cubic Ge<sub>4</sub>Hf<sub>4</sub>PdPt<sub>3</sub> (space group P-43m), cell parameters taken from Ti<sub>4</sub>PdPt<sub>3</sub>Ge<sub>4</sub> by DD-r2SCANH -> calculated bandgap energy 1.42 eV
monoclinic Ca<sub>4</sub>Pt (space group P2/m) by HISS -> calculated bandgap energy 0.00 eV
Al5N2PAs2 (space group R3m), at 8 GPa by HSE06 -> calculated bandgap energy 0.00 eV
monoclinic AlCuSeTe (space group Cc) by DD-r2SCANH -> calculated bandgap energy 2.34 eV
monoclinic InN<sub>4</sub>Sc<sub>2</sub>Y (space group P2/m) by HSE06 -> calculated bandgap energy 1.86 eV
monoclinic Ag<sub>2</sub>CaCl<sub>4</sub> (space group C2/m) by evGW0@r2SCAN -> calculated bandgap energy 4.78 eV
trigonal barium zincate (BaZnO<sub>2</sub>) (space group P3<sub>1</sub>21) by AM05 -> calculated bandgap energy 2.52 eV
tetragonal IrMoTa<sub>2</sub> (space group P4/mmm) by optB88-vdW -> calculated bandgap energy 0.00 eV
hexagonal aluminum diboride (AlB<sub>2</sub>) (space group P6/mmm), under uniaxial strain of -1% in the [0001] direction by HSE06 -> calculated bandgap energy 0.00 eV
LiNbO3-type magnesium titanate (space group R3c), under uniaxial strain of -1% in the [11-20] direction by r2SCAN+D3(BJ)-ATM -> calculated bandgap energy 3.88 eV [observed: unstrained MgTiO3 (R-3): band gap 3.7 eV (298 K)]
tetragonal ruthenium monoboride (RuB) (space group I4<sub>1</sub>md) by MN15-L -> calculated bandgap energy 0.00 eV
monoclinic calcium metavanadate (CaV<sub>2</sub>O<sub>6</sub>) (space group C2/m) by HSE06 -> calculated bandgap energy 4.46 eV
zinc-blende indium phosphide, +2.4% [110]/[001] shear strain by HSE06 -> calculated bandgap energy 1.30 eV [observed: unstrained InP (F-43m): band gap 1.35 eV (300 K)]
orthorhombic Br<sub>3</sub>F (space group Cmc2<sub>1</sub>), at p = 2 GPa by HSE06+D3 -> calculated bandgap energy 2.67 eV
rhombohedral Cd<sub>2</sub>In<sub>2</sub>O<sub>5</sub> (space group R3m) by LAK -> calculated bandgap energy 0.79 eV
rhombohedral CsCu<sub>4</sub>P<sub>3</sub> (space group R-3m) by PBEsol -> calculated bandgap energy 0.00 eV
rhombohedral BaGa (space group R-3m), under uniaxial strain of -1.5% in the [11-20] direction by HSE06 -> calculated bandgap energy 0.00 eV
tetragonal InNdOSe<sub>2</sub> (space group P4/nmm) by r2SCAN -> calculated bandgap energy 1.00 eV
hexagonal InRe (space group P6/mmm), cell parameters taken from MnIn by PBEsol+SOC -> calculated bandgap energy 0.00 eV
tetragonal Cd<sub>2</sub>Se<sub>3</sub>Zn (space group I-4m2), at p = 6 GPa by HSE06 -> calculated bandgap energy 1.94 eV [observed: Cd2Se3Zn (alloy, P63mc) at ambient pressure: band gap 1.99 eV (295 K, photoluminescence)]
tetragonal Al<sub>6</sub>ScTi (space group P4/mmm) by PBEsol+DMFT -> calculated bandgap energy 0.00 eV
orthorhombic scandium niobate (ScNbO<sub>4</sub>) (space group Cmc2<sub>1</sub>) by PBEsol -> calculated bandgap energy 2.91 eV [observed: ScNbO4 (P2/c): optical gap 4.8 eV (from a fit with excitons, not a Tauc plot, at room temperature, by diffuse reflectance, on a powder)]
hexagonal Au<sub>5</sub>Sr (space group P6/mmm) by HSE12 -> calculated bandgap energy 0.00 eV
tetragonal Ba<sub>4</sub>PSn (space group P4/mmm) by HSE12+SOC -> calculated bandgap energy 0.00 eV